First-principles data

According to vdW-DF3-opt1, Cd5B3O9Cl (space group Cm, no. 8) has a calculated maximum gap around the Fermi energy of 1.746 eV and a calculated occupied-unoccupied gap of 1.746 eV.

According to HSE, the neutral Rh self-interstitial in Cs3RhF6 (space group R-3, no. 148) (30 atoms per supercell) has a calculated maximum gap around the Fermi energy of 1.504 eV, a calculated occupied-unoccupied gap of 1.504 eV, a total spin moment ms of the cell of 1 μB and a maximum local spin moment of 0.971 μB.

According to SCAN0, a neutral vacant O site (next to 1 Ni and 2 Te) in NiTeO4 (space group Imma, no. 74) (24 atoms per supercell) (remark: not the ground state) has a calculated maximum gap around the Fermi energy of 3.703 eV, a calculated occupied-unoccupied gap of 3.703 eV, a total spin moment ms of the cell of 8 μB and a maximum local spin moment of 1.755 μB.

According to HSE, an As substitutional on Se (6-fold site) in BaCu4Se3 (space group Cmcm, no. 63) (1 out of 12) has a calculated maximum gap around the Fermi energy of 0.246 eV and a calculated occupied-unoccupied gap of 0.000 eV.

According to HSE, an Au substitutional on Ga in α-AgGaO2 (space group R-3m, no. 166) (1 out of 7) has a calculated maximum gap around the Fermi energy of 1.687 eV, a calculated occupied-unoccupied gap of 1.687 eV, a total spin moment ms of the cell of 2 μB and a maximum local spin moment of 0.887 μB. In experiments on undoped AgGaO2 (α, delafossite, R-3m), the band gap is 2.38 eV.

According to HSE, a Cd substitutional on Sn in Sr2SnO4 (space group P4_2/ncm, no. 138) (1 out of 4) (remark: doubtful: the moment doesn't fit the electron count, so bands are partly filled on this k-mesh) has a calculated maximum gap around the Fermi energy of 2.648 eV, a calculated occupied-unoccupied gap of 0.000 eV, a total spin moment ms of the cell of 1.497 μB and a maximum local spin moment of 0.294 μB. Measurements on undoped Sr2SnO4 (Cmce) find an optical gap of 4.6 eV (roughly, at an unstated temperature, by optical absorption).

At the optB88-vdW level, Cs2SrCdAs2 (space group P-4m2, no. 115) shows a calculated maximum gap around the Fermi energy of 0.562 eV and a calculated occupied-unoccupied gap of 0.562 eV.

According to GGA-PBEsol, a neutral vacant S site (site 2 of 2) in Cd6S2SeTe3 (space group P3m1, no. 156) (36 atoms per supercell) has a calculated maximum gap around the Fermi energy of 0.224 eV and a calculated occupied-unoccupied gap of 0.224 eV.

According to B1WC, a S substitutional on O (site 1 of 4) in Hf3SnO8 (space group P2, no. 3) (1 out of 16) has a calculated maximum gap around the Fermi energy of 3.779 eV and a calculated occupied-unoccupied gap of 3.779 eV.

According to r²SCAN, S substituting for Ge in pyrite-type GeN2 (space group Pa-3) (1 in 8) has a calculated maximum gap around the Fermi energy of 1.641 eV and a calculated occupied-unoccupied gap of 1.641 eV.

At the LDA level, InAl3As2Sb2 (space group Cmm2, no. 35) shows a calculated maximum gap around the Fermi energy of 0.429 eV and a calculated occupied-unoccupied gap of 0.429 eV.

At the DSH level, GeSe2 (space group I-42d, no. 122) shows a calculated maximum gap around the Fermi energy of 3.099 eV and a calculated occupied-unoccupied gap of 3.099 eV. Experimentally, GeSe2 (amorphous) has an optical gap of 2.2 eV (optical absorption).

According to r²SCAN, a neutral P-on-In antisite defect in InGa2AlP4 (space group Pmm2, no. 25) (32 atoms per supercell) has a calculated maximum gap around the Fermi energy of 0.489 eV.

According to GGA-PBEsol, beta′-MoO3 (space group P21/c) has a calculated maximum gap around the Fermi energy of 1.352 eV and a calculated occupied-unoccupied gap of 1.352 eV. When MoO3 (orthorhombic alpha-MoO3, Pnma) is measured, the band gap is 3.2 eV.

According to B1WC, a Tl substitutional on In (site 1 of 4) in InGaTe2 (space group P3m1, no. 156) (dopant: Tl, 25%) has a calculated maximum gap around the Fermi energy of 0.788 eV and a calculated occupied-unoccupied gap of 0.788 eV.

At the DD-RSH-CAM level, a Bi substitutional on Sn in Ruddlesden-Popper Ba2SnO4 (1 out of 5) (remark: doubtful) shows a calculated maximum gap around the Fermi energy of 2.175 eV.